DFT (r2SCAN) predicts that Y2Cu15Al2 (space group R-3m) has a theoretical energy gap of 0.00 eV.
r²SCAN+rVV10 predicts that manganese(III) oxide hydroxide (space group Cm) has a ΔEf of -1.71 eV atom⁻¹. When MnO(OH) (monoclinic, P21/c) is measured, the formation enthalpy is -577 kJ/mol (298 K).
r²SCAN+rVV10 gives CsYGeS4 (space group P2_12_12_1) a net magnetic moment μ of 0.00 μB per atom.
hybrid DFT (HSE06) predicts that Ba2SbBr (space group R-3m) has a theoretical min. direct gap of 1.57 eV.
hybrid DFT (HSE06) gives Sr-åkermanite (distrontium magnesium disilicate) a net magnetic moment μ of 0.00 μB per atom.
r²SCAN+rVV10 gives I-AuBr (space group I41/amd) a volume per atom of 27.6 Å³ per atom. In experiments on AuBr (I41/amd), the volume is 27.85 Å³/atom (diffraction).
DFT (r2SCAN) predicts that Mo4CoSiB2 (space group I4/mcm) has a shear modulus of 116.3 GPa and a Young's modulus of 306 GPa.
DFT (r2SCAN) predicts that lithium boronitride (space group C2/m) has a crystallographic density Dx of 1.79 g/cm3, a ΔE vs. competing phases of 19 meV atom⁻¹ and an atomization energy per atom of 4.36 eV atom⁻¹. In the lab, Li3BN2 (α, tetragonal, P42212) shows a density of 1.747 g/cm³ (calculated from X-ray cell).
DFT (r2SCAN) predicts that Ar2NaIF6 (space group Fm-3m) has a theoretical energy gap of 4.47 eV.
DFT (r2SCAN) gives CrFe2SnGe2 (space group Cmmm) a theoretical energy gap of 0.00 eV.
DFT (r2SCAN) gives NaMn4HO4 (space group I-4) a net magnetic moment μ of 0.00 μB per atom.
r²SCAN+D4 predicts that (HS2O7)(N2S3) (space group P-1) has a ΔEf of -0.69 eV atom⁻¹.
r²SCAN+U gives MnTi(BO3)2 (space group R-3) a crystallographic density Dx of 3.82 g/cm3.
PBEsol, fully quasi-harmonic gives Li3Pd4In4 (space group Pm) a mean linear thermal expansion coefficient at 300 K (full QHA, PBEsol) of 17.2 ppm/°C.
DFT (r2SCAN) gives pavonite (AgBi3S5) a volume per atom of 25.0 Å³ per atom. When AgBi3S5 (C2/m) is measured, the volume is 24.56 Å³/atom (293 K, diffraction).
DFT (r2SCAN) predicts that Cs3Au3Sb2 (space group Cccm) has a ΔEf of -0.56 eV atom⁻¹.